{"formula": "MgTiB4", "sg": "P6/mmm, No. 191", "xc": "r²SCAN", "bulk modulus B [GPa]": 193}
{"formula": "Y4Tc6RuRh", "sg": "P-3m1, No. 164", "xc": "r²SCAN", "net magnetization [μB per atom]": 0.00}
{"formula": "Li3Ti4SbO12", "sg": "R3, No. 146", "case": "temperature: 300", "xc": "HSE", "c-axis κl at T = 300 K obtained by solving the BTE at the HSE06 level [W m-1 K-1]": 3.90}
{"formula": "Ti10Ta5C12", "sg": "P31m, No. 157", "xc": "r²SCAN", "net magnetization [μB per atom]": 0.00}
{"formula": "TlCu3S2", "sg": "P-3m1, No. 164", "xc": "r²SCAN", "cell volume per atom [Å^3/atom]": 23.1}
{"formula": "Sn6Ge7Te10S3", "sg": "R3, No. 146", "xc": "HSE", "calculated lowest direct bandgap [eV]": 0.81}
{"formula": "Mg4Be16Se17S3", "sg": "P-4m2, No. 115", "case": "(001) facet", "xc": "r2SCAN+rVV10", "surface energy per unit area [J/m^2]": 1.30}
{"formula": "Ru2TiGe", "sg": "Fm-3m", "case": "temperature: 300", "xc": "Boltzmann equation in r2SCAN", "remark": "without scattering by electrons", "mean phonon thermal conductivity at 300 K calculated with the r2SCAN functional [W m-1 K-1]": 26.3, "lowest directional κL at 300 K (r2SCAN, phonon BTE) [W m-1 K-1]": 26.29, "lattice thermal conductivity anisotropy ratio κ_max/κ_min at 300 K (BTE, r2SCAN)": 1.00, "measured": "thermal conductivity = 11.2 W/(m K) (polycrystal, 300 K, less the electrons' part, PPMS thermal transport)"}
{"formula": "rhombohedral LiNbO3", "sg": "R3c, No. 161", "case": "(11-20) facet", "xc": "r²SCAN", "surface energy per unit area [J/m^2]": 1.19}
{"formula": "BaCu2Bi2", "sg": "I4/mmm", "xc": "r2SCAN+rVV10", "plasma frequency ωp along a [eV]": 3.70, "plasma frequency along the b axis [eV]": 3.70, "plasma energy along the c direction [eV]": 2.55, "plasma frequency maximized over polarization directions [eV]": 3.70}
{"formula": "Sm6CrO12", "sg": "R-3, No. 148", "xc": "HSE", "remark": "4f levels left out", "calculated lowest direct bandgap [eV]": 1.84}
{"formula": "PaBi", "sg": "Fm-3m, No. 225", "case": "NM calculation", "xc": "r²SCAN", "volumetric mass density [g/cc]": 11.70, "cohesive energy Ec [eV per atom]": 4.40, "D(EF) [per eV per atom]": 1.199}